First-principles data

CdCN2 in R-3m, No. 166 | BEEF-vdW | threshold energy for strong absorption (10 per micrometer) 3.674 eV | R at 589 nm 15.07 % | real refractive index (589 nm) 2.269 | imaginary refractive index (589 nm) 0.000 | real refractive index (193 nm) 2.170 | imaginary refractive index (193 nm) 1.046
Ag4Si2TeSSe4 in Cm, 1 + 1 superlattice | r2SCAN | threshold energy for strong absorption (10 per micrometer) 2.146 eV | R at 589 nm 30.03 % | real refractive index (589 nm) 3.370 | imaginary refractive index (589 nm) 0.410 | real refractive index (193 nm) 1.992 | imaginary refractive index (193 nm) 1.647
SnSe2 in I-42d, No. 122 | r2SCAN+D3(BJ) | threshold energy for strong absorption (10 per micrometer) 2.272 eV | R at 589 nm 28.47 % | real refractive index (589 nm) 3.275 | imaginary refractive index (589 nm) 0.197 | real refractive index (193 nm) 1.875 | imaginary refractive index (193 nm) 1.844 [experiment: SnSe2 (P-3m1): refractive index 3.26 (at 589 nm, middle principal value)]
BaPbTi2O6 in P4mm, 2 + 2 superlattice | r2SCAN | threshold energy for strong absorption (10 per micrometer) 3.370 eV | R at 589 nm 20.81 % | real refractive index (589 nm) 2.678 | imaginary refractive index (589 nm) 0.000 | real refractive index (193 nm) 2.233 | imaginary refractive index (193 nm) 1.360
SrZnPF in P4/nmm, No. 129 | mBJ | threshold energy for strong absorption (10 per micrometer) 3.567 eV | R at 589 nm 20.11 % | real refractive index (589 nm) 2.626 | imaginary refractive index (589 nm) 0.000 | real refractive index (193 nm) 0.908 | imaginary refractive index (193 nm) 2.311
Rb6TeSe5 in P31m | r2SCAN | threshold energy for strong absorption (10 per micrometer) 3.384 eV | R at 589 nm 11.92 % | real refractive index (589 nm) 2.054 | imaginary refractive index (589 nm) 0.020 | real refractive index (193 nm) 1.687 | imaginary refractive index (193 nm) 1.632
ZnCdC2N4 in R-3m, 2 + 2 superlattice | HSE06 | threshold energy for strong absorption (10 per micrometer) 5.212 eV | R at 589 nm 12.50 % | real refractive index (589 nm) 2.094 | imaginary refractive index (589 nm) 0.000 | real refractive index (193 nm) 2.171 | imaginary refractive index (193 nm) 1.315
CuScS2 in I-42d, No. 122 | HSE12s | threshold energy for strong absorption (10 per micrometer) 3.232 eV | R at 589 nm 21.79 % | real refractive index (589 nm) 2.751 | imaginary refractive index (589 nm) 0.000 | real refractive index (193 nm) 2.495 | imaginary refractive index (193 nm) 1.064
AlAs in P4_2/mnm, No. 136 | HSE06 | threshold energy for strong absorption (10 per micrometer) 3.475 eV | R at 589 nm 24.61 % | real refractive index (589 nm) 2.969 | imaginary refractive index (589 nm) 0.000 | real refractive index (193 nm) 2.074 | imaginary refractive index (193 nm) 2.729 [experiment: AlAs (zincblende, F-43m): refractive index 3.3 (at 500 nm)]
Sr2MnZnO2SeS in P3m1, No. 156, 1/1 superlattice | N12-SX (remark: doubtful: the result may have an error that comes from the set-up or the analysis) | threshold energy for strong absorption (10 per micrometer) 4.308 eV
Ga2SSe2 in I4_1md, No. 109 | r2SCAN | threshold energy for strong absorption (10 per micrometer) 3.425 eV | R at 589 nm 19.63 % | real refractive index (589 nm) 2.591 | imaginary refractive index (589 nm) 0.001 | real refractive index (193 nm) 2.196 | imaginary refractive index (193 nm) 1.979
KCuC2 in P4_2/mmc, No. 131 | mBJ | threshold energy for strong absorption (10 per micrometer) 2.850 eV | R at 589 nm 12.50 % | real refractive index (589 nm) 2.094 | imaginary refractive index (589 nm) 0.000 | real refractive index (193 nm) 1.460 | imaginary refractive index (193 nm) 0.440
perovskite KTaO3 | PBEsol (remark: doubtful: two programs disagree under PBEsol) | threshold energy for strong absorption (10 per micrometer) 2.890 eV | real refractive index (193 nm) 0.844 | imaginary refractive index (193 nm) 1.503 [experiment: refractive index 2.152 (single crystal, refractive index at 1539 nm)]
Mg2SnGeO6 in C2/m, No. 12, 1/1 superlattice | r2SCAN | threshold energy for strong absorption (10 per micrometer) 4.743 eV | R at 589 nm 10.42 % | real refractive index (589 nm) 1.954 | imaginary refractive index (589 nm) 0.000 | real refractive index (193 nm) 2.187 | imaginary refractive index (193 nm) 0.417
Rb2Sn2AsBi in P3m1, No. 156 | HSE06 | threshold energy for strong absorption (10 per micrometer) 1.748 eV | R at 589 nm 34.59 % | real refractive index (589 nm) 3.619 | imaginary refractive index (589 nm) 0.892 | real refractive index (193 nm) 0.750 | imaginary refractive index (193 nm) 1.755
SrSiO3 in Pm-3m, No. 221 | SCAN | threshold energy for strong absorption (10 per micrometer) 7.456 eV | R at 589 nm 10.06 % | real refractive index (589 nm) 1.929 | imaginary refractive index (589 nm) 0.000 | real refractive index (193 nm) 2.154 | imaginary refractive index (193 nm) 0.105 [experiment: SrSiO3 (monoclinic): refractive index 1.637 (at 589 nm, larger of two listed indices)]